Calculated properties

Na6CoS4 (P63mc) by r2SCAN meta-GGA → heat of formation -1.15 eV/atom
RbCdMoF6 (Imma) by r2SCAN+U shifted to the HSE06 gap → a-axis refractive index at 589 nm 1.51, index of refraction along b at a wavelength of 589 nm 1.50, refractive index for 589 nm light polarised parallel to the c-axis 1.51
monoclinic NaAgBiCl5 (sodium silver bismuth chloride) (C2/c) by r2SCAN+rVV10 → Vzz(Na) -0.84 ×10²¹ V/m², (Vxx − Vyy)/Vzz at the Na site 0.97, size of the Na NMR quadrupolar coupling CQ 2.12 MHz, Na NQR frequency ν_NQR (highest line) 1.22 MHz, Vzz(Ag) 3.35 ×10²¹ V/m², (Vxx − Vyy)/Vzz at the Ag site 0.22
orthorhombic SrBiCuS3 (strontium bismuth copper sulfide) (Cmcm) by r2SCAN meta-GGA → heat of formation -1.05 eV/atom
β-GaS (P63/mmc) by r2SCAN+rVV10 → size of the S NMR quadrupolar coupling CQ 9.60 MHz, S NQR frequency ν_NQR (highest line) 4.80 MHz
monoclinic Tl2UGeSe4 (P2/m) by r2SCAN+rVV10 → electron band mass 6.10 m_0
IrAl3 (P63/mmc) by r2SCAN meta-GGA → imaginary dielectric function ε2 (interband only) at 3 eV 11, imaginary dielectric function ε2 (interband only) at 5 eV 15
rhombohedral Rb4PbBr6 (rubidium lead bromide) (R-3c) by r2SCAN+rVV10 → mean atoms-in-molecules (AIM) basin volume for Rb 29.0 Å^3, mean atoms-in-molecules (AIM) basin volume for Pb 24.3 Å^3, mean atoms-in-molecules (AIM) basin volume for Br 42.9 Å^3
AgNiIrF6 (P-31c) by r2SCAN+U → largest sphere-integrated spin magnetisation 1.75 μ_B
monoclinic La4GePSe2 (P2/m) by r2SCAN+rVV10 → band center ε_4p − EF of occupied Ge states -1.28 eV, phosphorus 3p occupation number per atom 3.8, band center ε_3p − EF of occupied P states -2.47 eV, selenium 4p occupation number per atom 4.5, band center ε_4p − EF of occupied Se states -3.98 eV
cubic Pd-In-Sn compound Pd4InSn12 (Im-3) by r2SCAN meta-GGA → Vzz(Pd) 1.29 ×10²¹ V/m², (Vxx − Vyy)/Vzz at the Pd site 0.00, size of the Pd NMR quadrupolar coupling CQ 20.6 MHz, Pd NQR frequency ν_NQR (highest line) 6.18 MHz, Vzz(In) 0.00 ×10²¹ V/m², Vzz(Sn) -10.4 ×10²¹ V/m²
tetragonal Mg2Rh5GaSi2 (magnesium rhodium gallium silicide) (P4/mbm) by r2SCAN meta-GGA → elastic shear modulus 62.8 GPa, elastic modulus 168 GPa, Poisson's ratio (μ) 0.34, D_calc 7.87 g/cm^3, bulk modulus 173 GPa, A^U 0.95
orthorhombic Sc-Mg-Al compound ScMg2Al (Pmmm) by r2SCAN meta-GGA (remark: metallic, and in good metals electrons carry most of the heat) → bulk-to-shear modulus ratio 1.74, longitudinal speed of sound 6.54 km/s, transverse wave speed cT 3.73 km/s, average sound speed v_avg 4.14 km/s, Debye temp. 451 K, minimum lattice contribution to the thermal conductivity 1.0 W/m-K
monoclinic TiPd8Sb2 (titanium palladium antimonide) (C2/m) by r2SCAN meta-GGA → size of the Sb NMR quadrupolar coupling CQ 96.1 MHz, Sb NQR frequency ν_NQR (highest line) 27.7 MHz
monoclinic PtAuSb4 (platinum gold antimonide) (P21/c) by r2SCAN meta-GGA → unscreened Drude plasma energy 4.05 eV, minimum unscreened plasma energy over polarizations 3.95 eV, lowest plasmon excitation energy 16.01 eV, αs (opaque sample) 42 %, daylight transmittance of a 10 nm film 13 %, bandwidth of hyperbolic dispersion 0.00 eV
monoclinic Y-Ru-Zn compound Y3Ru2Zn4 (C2/m) by r2SCAN meta-GGA → ρλ along the worst axis 27.0 ×10⁻¹⁶ Ω m²
monoclinic Na2LiUS4 (sodium lithium uranium sulfide) (P2/m) by r2SCAN shifted to the HSE06 gap → refractive index in the long-wavelength limit 2.24, electronic part of the relative permittivity (εel) 5.04, 589 nm refractive index 2.38, double refraction at long wavelengths 0.277, Δn(589 nm) 0.344, direct optical absorption onset E_onset at 1 μm⁻¹ 2.74 eV
triclinic C4H12Cu3N20 (P-1) by r2SCAN+rVV10 → volume 10.3 A^3/atom [expt.: volume 11.03 Å³/atom (298 K, diffraction)]
triclinic C9H9NO2S (P-1) by r2SCAN+rVV10 → C24 6.6 GPa, C25 -6.1 GPa, C26 1.6 GPa, C34 0.2 GPa, C35 2.7 GPa, C36 -3.0 GPa
tetragonal RbInS2 (rubidium indium sulfide) (I4/mcm) by r2SCAN+rVV10 → mean Bader effective charge QB of Rb 0.81 e, mean Bader effective charge QB of In 1.31 e, mean Bader effective charge QB of S -1.06 e
Cu3AlSe4 (I-42m) by HSE06 hybrid DFT → computed band gap 0.00 eV
tetragonal Cu-Ga-Al compound Cu9GaAl2 (P4/mmm) by r2SCAN meta-GGA → reflectance trough wavelength 530 nm, reflectivity at the dip 48 %
monoclinic Mg-Pt-In compound Mg8Pt2In (C2/m) by r2SCAN meta-GGA → imaginary dielectric function ε2 (interband only) at 0.5 eV 113, imaginary dielectric function ε2 (interband only) at 0.75 eV 65, imaginary dielectric function ε2 (interband only) at 1 eV 39, imaginary dielectric function ε2 (interband only) at 1.25 eV 31, imaginary dielectric function ε2 (interband only) at 1.5 eV 30, imaginary dielectric function ε2 (interband only) at 2 eV 18
Ti17O24N6 (C2) by r2SCAN+U shifted to the HSE06 gap → computed absorption onset relative to the band gap 0.05 eV, direct optical absorption onset E_onset at 10 μm⁻¹ 1.18 eV, optical absorption coefficient for vertical transitions at a wavelength of 589 nm 2.5 per μm, maximum theoretical PV efficiency for a 0.5-micrometer-thick absorber (direct absorption only) 29.6 %